{"compound": "CeLi2In", "space_group": "Fm-3m", "method": "AM05", "net spin moment [μ_B/atom]": 0.2}
{"compound": "C5H5BO4", "space_group": "P2_1/c", "system": "(001) plane strained biaxially by +2.4%", "method": "r²SCAN+D3(BJ)", "reciprocal of the direction-averaged inverse hole effective mass [mₑ]": 2.607}
{"compound": "Nb6Fe7", "space_group": "R-3m", "system": "at 4 gigapascals", "method": "DFT-HSE06", "calculated band gap E_g [eV]": 0.0}
{"compound": "rorisite (CaFCl)", "space_group": "P4/nmm", "system": "(001) plane strained biaxially by +1.2%", "method": "DFT-r2SCAN", "cell volume per atom [A^3/atom]": 17, "experiment": "unstrained CaFCl (P4/nmm): volume = 17.23 Å³/atom (diffraction)"}
{"compound": "Sn2H2Cl4", "space_group": "P2_1/c", "method": "HSE06+BSE", "E_b^exc of the direct-exciton ground state [eV]": 1.055, "E_opt (first bright exciton) [eV]": 3.405, "RI at 589 nm (incl. excitons)": 2.088}
{"compound": "U2RhCd8", "space_group": "P4/mmm", "method": "rVV10", "calculated band gap E_g [eV]": 0.0}
{"compound": "MoMn2Al5", "space_group": "I4/mmm", "method": "DFT-PBEsol", "cell volume per atom [A^3/atom]": 14}
{"compound": "C8H4N2", "space_group": "P2_1/c", "system": "at 1 gigapascals", "method": "r²SCAN+D3(BJ)", "calculated minimum vertical band gap [eV]": 3.265}